Simulation summary

| crystal | symmetry | case | theory | remark | result | measured |
|---|---|---|---|---|---|---|
| B₄LaNi₃O₁₂ | R32 | - | SevenNet-0 (machine-learned potential) | - | volume 11 Å³ per atom | - |
| cadmium tin oxide (CdSnO₂) | P4/nmm | under an applied pressure of 4.5 GPa | PET-OMat-S (machine-learned potential) | - | volume 19 Å³ per atom | - |
| InGaN2 | Cm | - | PBE0@PBE | - | calculated smallest direct gap 1.893 eV | In0.5Ga0.5N (alloy, wurtzite, P63mc): band gap 1.75 eV (film, 295 K, optical absorption) |
| CdNiSeTe | R3m | - | PET-OMat-S (machine-learned potential) | - | elastic constant C44 7.79 GPa; Poisson's ratio (Hill average) 0.426; longitudinal speed of sound in a polycrystal 3.178 km/s; transverse speed of sound in a polycrystal 1.143 km/s; elastic Debye temperature 131.1 K | - |
| gallium phosphide (GaP) | R3̄m | -1.6% (101̄0) biaxial strain | mBJ | doubtful | electron effective mass 0.32 electron masses | GaP (F-43m): electron mass 0.25 m_e (n-type, cyclotron mass, B along [100], pulsed-field cyclotron resonance) |
| Ru2FePb | Fm-3m | - | DFT (PBEsol) | - | mean Fermi velocity 3.767 10⁵ m/s; shear modulus (Hill average) 75.20 GPa; Young's modulus (Hill average) 201.4 GPa; elastic constant C11 282.3 GPa; elastic constant C12 171.5 GPa; elastic constant C44 92.26 GPa | - |
| Na₃O₄Sb | I4̄3m | - | r2SCAN meta-GGA | - | volume 13 Å³ per atom | Na3O4Sb (P2/c): volume 12.21 Å³/atom (diffraction) |
| Ba3HfTi2O9 | P4/mmm | - | DFT (PBE) | - | electron effective mass 0.66 electron masses | - |
| ordered Bi₂S₁.₅Te₁.₅ | Cm | +1.6% (100) biaxial strain | PBE+D3(BJ) | - | calculated band gap 0.4 eV | unstrained Bi2S1.5Te1.5 (alloy, R-3m): band gap 0.2 eV (ARPES at 10-80 K) |
| HfTiCN | R3m | - | SCAN | - | density of states within about 0.2 eV of the Fermi level 0.291 states/eV per atom; mean Fermi velocity 6.758 10⁵ m/s | - |
| 21R-CSi | - | +1.5% axial strain in the [11̄00] direction | DFT (PBEsol) | - | lattice constant a 3.113 Å; lattice constant c 52.83 Å; density 3.183 g/cm³; mean distance to the nearest neighbour 1.891 Å; shortest distance from C to its first shell of neighbours 1.890 Å; longest distance from C to its first shell of neighbours 1.904 Å | unstrained CSi (21R, R3m): a = 3.08, c = 52.89 Å; unstrained CSi (α, P63mc): density 3.17 g/cm³ (ceramic, sintered with B and Al additions, about 99% dense) |
| Al₂O₅Si | Cmcm | - | r2SCAN meta-GGA | - | density 3.657 g/cm³; mean distance to the nearest neighbour 1.774 Å; lattice constant a 3.528 Å; lattice constant b 9.180 Å; lattice constant c 9.086 Å; shortest distance from Al to another atom 1.807 Å | Al2O5Si (andalusite, Pnnm): density 3.2 g/cm³ (approximate) |
| tetragonal InLiO₂ | - | - | DFT (PBEsol) | - | electron effective mass 0.29 electron masses | - |
| MoS₃TeW | P3m1 | - | DFT (PBE) | - | calculated band gap 0.5 eV | - |
| GaHgSeTe | P4/mmm | - | vdW-DF-C09 | doubtful: it includes the strain energy of another functional's geometry | formation energy -0.2 eV per atom | - |
| BC₃Cr₆ | Amm2 | - | DFT (PBE) | - | largest spin moment on one atom 0.000 μB | - |
| ordered Sn₀.₃Si₀.₇ | R3m | (0001) in-plane biaxial strain of -2.4%, no out-of-plane cell relaxation | PET-OMat-S (machine-learned potential) | without LO-TO splitting | highest zone-center phonon 479 cm⁻¹ | - |
| cubic O₂Ti | Fm3̄m | - | DFT (PBE) | - | elastic constant C44 28.65 GPa; Poisson's ratio (Hill average) 0.350 | O2Ti (P42/mnm): Poisson's ratio 0.276 (Hill average of measured elastic constants) |
| molybdenum tungsten aluminum nitride (MoWAl₂N₄) | P3m1 | - | DFT (PBEsol) | - | volume 11 Å³ per atom | - |
| Al₂NP | P6̄m2 | under an applied pressure of 2 GPa | PBE+D3(BJ) | - | change in volume -3.047 % | - |
| InSbSe₃ | R3m | under an applied pressure of 8 GPa | r2SCAN meta-GGA | - | volume 23 Å³ per atom | - |
| titanium tin telluride (TiSnTe₄) | P2/m | -1% axial strain in the [010] direction | PBE+D3(BJ) | - | longest distance from Ti to its first shell of neighbours 2.765 Å; mean transverse strain 0.234 % | - |
| Al3GaSb4 | P-43m | - | PBEsol0 | - | calculated band gap 1.9 eV | - |
| GeSi2 | Imm2 | -0.8% biaxial strain in the (001) plane | DFT-LDA | without LO-TO splitting | highest zone-center phonon 494 cm⁻¹ | - |
| SSeSn₄Te₂ | Pmm2 | - | PET-MAD-S 1.6 (machine-learned potential) | - | formation energy -0.3 eV per atom | - |
| strontium copper oxide (SrCu₂O₂) | I4₁/amd | +3% (001) biaxial strain | DFT (PBE) | - | volume 16 Å³ per atom | - |
| tin hafnium oxide (Sn₃HfO₈) | Pmmm | - | DFT (PBEsol) | - | volume 12 Å³ per atom | - |
| GeBi4Te7 | P-3m1 | - | rev-vdW-DF2 | - | volume 33 Å³ per atom | - |
| cesium bismuth tantalum chloride (Cs₄BiTaCl₁₂) | P3̄m1 | - | PET-MAD-S 1.6+D3(BJ) (machine-learned potential) | - | elastic constant C44 6.74 GPa | - |
| Al₂AsGa₂P₃ | Pm | under an applied pressure of 2 GPa | HSE06@PBE | - | calculated smallest direct gap 2.138 eV | - |
| ordered Hf₀.₅Ti₀.₅O₂ | P2₁2₁2 | - | DFT (PBEsol) | - | density 7.206 g/cm³; mean distance to the nearest neighbour 1.953 Å; lattice constant a 4.699 Å; lattice constant b 5.071 Å; lattice constant c 5.616 Å; shortest distance from Ti to another atom 1.892 Å | Hf0.5Ti0.5O2 (Pbcn): density 7.21 g/cm³ |
| hexagonal close-packed Os | - | +2% (112̄0) biaxial strain | DFT (PBE) | - | lowest optical phonon at the zone centre (negative if imaginary) 150.2 cm⁻¹ | - |